L12 FePt3 / PBEsol (remark: not the ground state) / volume: 14.3 Å³/atom [expt.: volume 14.42 Å³/atom (diffraction)]